Crystal	Space group	System	measured	Functional	Result
Mo2WNbS8	P3m1, #156	+2.25% biaxial strain in the (0001) plane	-	PBE+D3(BJ)	lattice parameter along the a axis 3.258 Å; c lattice constant 23.86 Å; ρ_calc 5.489 g cm⁻³; average nearest-neighbor distance 2.433 Å; shortest S nearest-neighbour distance 2.423 Å; longest S bond length in the first coordination shell 2.456 Å
LuLaO3	P3m1, #156	-0.8% uniaxial strain along [0001]	-	PBE	lattice parameter along the a axis 3.771 Å; c lattice constant 5.948 Å; ρ_calc 8.204 g cm⁻³; longest O bond length in the first coordination shell 3.114 Å; mean ε_trans 0.182 %
Au2Ni6Eu3	Im-3m, #229	-	-	PBE+U	lattice parameter along the a axis 9.210 Å
NbBiBa2O6	P4/mmm, #123	at 2 GPa	-	PBEsol	lattice parameter along the a axis 4.259 Å; c lattice constant 8.501 Å; ρ_calc 7.241 g cm⁻³; average nearest-neighbor distance 2.238 Å; shortest Ba nearest-neighbour distance 2.996 Å; longest Ba bond length in the first coordination shell 3.021 Å
YAg2	I4/mmm	-	a = 3.701, c = 9.201 Å (MoSi2 type)	PBE	lattice parameter along the a axis 3.748 Å; c lattice constant 9.263 Å; ρ_calc 7.774 g cm⁻³; average nearest-neighbor distance 3.045 Å
VTaO5	P2/m, #10	at 10 GPa	-	PBEsol	lattice parameter along the a axis 6.210 Å; lattice parameter b 3.530 Å; c lattice constant 7.345 Å; ρ_calc 6.486 g cm⁻³; average nearest-neighbor distance 1.807 Å; shortest O nearest-neighbour distance 1.665 Å
Ga4Tl4S3Se5	P3m1, #156	-2% biaxial strain in the (0001) plane	-	PBE+D3(BJ)	lattice parameter along the a axis 3.800 Å; c lattice constant 32.71 Å; ρ_calc 6.444 g cm⁻³; average nearest-neighbor distance 2.540 Å; shortest Se nearest-neighbour distance 2.490 Å; longest Se bond length in the first coordination shell 2.669 Å
Sb2Te3	R-3m, #166	at 4 GPa	Sb2Te3 (R-3m) at ambient pressure: a = 4.265, c = 30.444 Å (powder X-ray diffraction), density = 6.4918 g/cm³ (powder, X-ray density, XRD Rietveld refinement)	PBE+D3(BJ)	lattice parameter along the a axis 4.171 Å; c lattice constant 29.03 Å; ρ_calc 7.132 g cm⁻³; average nearest-neighbor distance 2.989 Å; shortest Sb nearest-neighbour distance 2.964 Å; longest Sb bond length in the first coordination shell 3.087 Å
Sr2Hf7O16	R-3	-1.5% biaxial strain in the (0001) plane	-	PBE	lattice parameter along the a axis 6.307 Å; c lattice constant 27.08 Å; ρ_calc 8.975 g cm⁻³; average nearest-neighbor distance 2.110 Å; shortest Hf nearest-neighbour distance 2.039 Å; longest Hf bond length in the first coordination shell 2.292 Å
TiZr2N3	P2_1/m, #11	+2% biaxial strain in the (010) plane	-	PBEsol	lattice parameter along the a axis 5.557 Å; lattice parameter b 3.108 Å; c lattice constant 7.853 Å; ρ_calc 6.668 g cm⁻³; average nearest-neighbor distance 2.202 Å; shortest Ti nearest-neighbour distance 2.152 Å
PtRuZn2	P4/mmm, #123	at 2 GPa	-	PBEsol	lattice parameter along the a axis 2.977 Å; c lattice constant 6.046 Å; ρ_calc 13.23 g cm⁻³; average nearest-neighbor distance 2.581 Å; average of the 14 shortest interatomic distances from the Zn site 2.763 Å
SnNiCoSi	P4mm, #99	-0.5% biaxial strain in the (001) plane	-	LDA	lattice parameter along the a axis 3.190 Å; c lattice constant 5.176 Å; ρ_calc 8.337 g cm⁻³; average nearest-neighbor distance 2.328 Å; shortest Sn nearest-neighbour distance 2.510 Å; longest Sn bond length in the first coordination shell 3.190 Å